Simulation summary

According to DFT (LDA), rutile TaO2 has a mean atomic volume of 11.5 Å³ per atom. Experimentally, TaO2 (I41/a) has a volume of 11.31 Å³/atom (diffraction).

At the DFT-PBEsol level, CsCl-type CoAl shows a mean atomic volume of 11.2 Å³ per atom.

According to BLYP, WMoSi4 in C2/m, No. 12 has a mean atomic volume of 14.4 Å³ per atom.

According to PET-OMAD-S (machine-learned potential), InAl2P3 in P3m1 has a mean atomic volume of 22.0 Å³ per atom.

At the DFT-PBEsol level, YAlO3 in R32, No. 155 shows a mean atomic volume of 11.3 Å³ per atom. Measurements on YAlO3 (P63/mmc) find a volume of 12.34 Å³/atom (diffraction).

According to PBE+D3(BJ), HfSnSSe3 in P3m1, No. 156 ((0001) in-plane biaxial strain of +1%) has a mean atomic volume of 24.5 Å³ per atom.

At the DFT-PBEsol level, GaSb in P6/mmm shows a mean atomic volume of 23.5 Å³ per atom.

According to PET-MAD-S 1.6 (machine-learned potential), Zn2Al3InSe8 in C2, No. 5 has a mean atomic volume of 24.9 Å³ per atom.